Simulation summary

Co2VGe (Fm-3m) | DFT-r2SCAN | shear modulus: 90.4 GPa | E: 239 GPa
FeCr2O6 (P42/mnm) | r²SCAN+U | density: 4.85 g/cm^3 | total DOS at the Fermi energy: 0.39 per eV per atom
HgMnCl4 (R-3m) | r²SCAN+rVV10 | density: 4.58 g/cm^3 | energy relative to the most stable decomposition products: 24 meV per atom | cohesive energy (E_coh): 2.81 eV/atom
Na2NiN (P2/c) | DFT-r2SCAN | net magnetization: 0.00 μB per atom
Tc3Ir (P63/mmc) | DFT-r2SCAN | shear modulus: 186 GPa | E: 472 GPa
W9O25Cl4 (P2) | DFT-r2SCAN | E_f: -2.14 eV/atom
trirutile MgSb2O6 | DFT-PBE | density: 5.75 g/cm^3 | energy relative to the most stable decomposition products: -133 meV per atom | cohesive energy (E_coh): 4.55 eV/atom; vs observed: density 5.7 g/cm³ (bystromite, natural mineral)
Ni7O8 (Fm-3m), u: 7.0, double counting: fixed, kelvin: 1200 | PBEsol+DMFT at 1200 K with U = 7 eV and a fixed double counting, paramagnetic | energy gap from paramagnetic DMFT: 0.4 eV | max. long-lived local moment m_z (DMFT, PM phase): 1.8 Bohr magnetons | largest instantaneous local magnetic moment along one axis from DMFT: 1.83 Bohr magnetons
Bi2Te (P-3m1) | r²SCAN+rVV10 | E_f: -0.15 eV/atom
Mn2O2(SeO3) (P21/m) | r²SCAN+U+rVV10 | cell volume per atom: 11.9 Å3/atom
CaBeF4 (Cmcm) | r²SCAN0 | calculated bandgap energy: 11.46 eV
ZrCl3 (P63/mcm) | r²SCAN+rVV10 | largest atomic magnetic moment: 0.07 Bohr magnetons | μ_0M_s: 0.01 T | Fermi-level spin polarization magnitude: 4 %
MnO (P3) | r²SCAN+U | cell volume per atom: 13.3 Å3/atom; vs observed: MnO (Fm-3m): volume 10.99 Å³/atom (diffraction)
Nd2O2I (I4/mmm) | DFT-r2SCAN | density: 6.82 g/cm^3 | energy relative to the most stable decomposition products: 43 meV per atom
KCoO2 (Pna21) | r²SCAN+U | largest atomic magnetic moment: 2.71 Bohr magnetons | μ_0M_s: 0.00 T | min(E_non-FM) − E_FM: -244.2 meV per magnetic atom
Fe2VO5 (C2/c), transition: Néel | r²SCAN+U fit to orders, Monte Carlo | Néel temperature from energy mapping: 264 K
double perovskite Ca3WO6 | r²SCAN+U | cell volume per atom: 12.8 Å3/atom; vs observed: volume 12.91 Å³/atom (diffraction)
Cs2Mn2CrSe4 (Ibam) | DFT-HSE06 | E_f: -1.15 eV/atom
SrIr2 (P63/mmc) | DFT-r2SCAN | E_f: -0.32 eV/atom
Ga(OH)F2 (P1) | r²SCAN+rVV10 | bulk elastic modulus: 69 GPa
Mg2NbN3 (C2/c) | DFT-r2SCAN | clamped-ion permittivity ε_∞ computed with the r2SCAN functional: 9.39
ZnReF6 (P4/m) | DFT-r2SCAN | largest atomic magnetic moment: 1.42 Bohr magnetons | μ_0M_s: 0.00 T | min(E_non-FM) − E_FM: -96 meV per magnetic atom
NaHfI5 (Cmmm) | DFT-r2SCAN | density: 3.82 g/cm^3 | energy relative to the most stable decomposition products: 174 meV per atom | cohesive energy (E_coh): 2.97 eV/atom
Ti3Co (Cmcm) | DFT-PBE | E_f: -0.20 eV/atom
NpCoGe2 (Cmcm) | DFT-r2SCAN | largest atomic magnetic moment: 3.67 Bohr magnetons | μ_0M_s: 0.00 T | Fermi-level spin polarization magnitude: 0.0 % | min(E_non-FM) − E_FM: -215 meV per magnetic atom
Zr3BiN (Cmcm) | DFT-r2SCAN | cell volume per atom: 19.0 Å3/atom
RbBePO4 (Pna21) | PBE0 | net magnetization: 0.00 μB per atom
Ta3Ni2RuSi3 (Amm2) | DFT-PBE | net magnetization: 0.00 μB per atom
orthorhombic FeV2O4 | r²SCAN+U | bulk elastic modulus: 178 GPa
CaLu2Au3 (P-3m1) | DFT-r2SCAN | bulk elastic modulus: 83 GPa
Mg3Ru2 (P4132) | DFT-r2SCAN | cell volume per atom: 16.5 Å3/atom; vs observed: volume 16.68 Å³/atom (293 K, diffraction)
LiCd2 (Cmcm) | DFT-r2SCAN | density: 6.68 g/cm^3 | energy relative to the most stable decomposition products: -8 meV per atom | total DOS at the Fermi energy: 0.31 per eV per atom